- Ca2HfRh4As3 [P-4m2]: r²SCAN volume 18 Å³/atom
- La5As2O10Br [C2/m]: r²SCAN volume 17 Å³/atom
- Pt6Cu2Al [P4_2/mnm]: r²SCAN volume 14 Å³/atom
- Y3Au3Zn8 [C2/m]: r²SCAN volume 18 Å³/atom
- Th2Co7 [R-3m]: r²SCAN volume 15 Å³/atom; vs measured: Th2Co7 (P63/mmc): volume = 14.98 Å³/atom (diffraction)
- WPdPt14 [P4/mmm]: r²SCAN volume 15 Å³/atom
- Na3Sc2SbSe6 [C2/m]: r²SCAN volume 24 Å³/atom
- BaLaNiRuO6 [I-4]: r2SCAN+U volume 13 Å³/atom
- Ca5Pt2Ge [I4/mcm]: r²SCAN volume 26 Å³/atom
- LaMgAl [P-62m]: r²SCAN volume 27 Å³/atom
- Na2LiNpCl8 [P2/m]: r2SCAN+rVV10 volume 26 Å³/atom
- Mg5Pt6Zn [Cmmm]: r²SCAN volume 15 Å³/atom
- ScPdB4 [Pbam]: r²SCAN volume 10 Å³/atom
- C18H8Cl2CuI2N2O2 [P2_1/c]: r2SCAN+rVV10 volume 13 Å³/atom
- RbLuFeO3 [Cmcm]: r2SCAN+U volume 17 Å³/atom
- KNaSO4 [P-3m1]: r²SCAN volume 14 Å³/atom; vs measured: KNaSO4 (P3m1): volume = 13.96 Å³/atom (diffraction)